DFT results

r2SCANh predicts that B2 RhY has a volume per atom of 19.9 Å^3/atom. Experimentally, RhY (Pm-3m) has a volume of 19.77 Å³/atom (diffraction). HSE06 gives orthorhombic BaSO4 (Pnma) a volume per atom of 14.7 Å^3/atom. In the lab, it shows a volume of 14.44 Å³/atom (293 K, diffraction). optB88-vdW predicts that Rh2FeSn (I4/mmm) has a volume per atom of 15.2 Å^3/atom. rVV10 predicts that trigonal Te (P3_121) has a volume per atom of 35.7 Å^3/atom. Experiment gives it a volume of 34.00 Å³/atom (diffraction).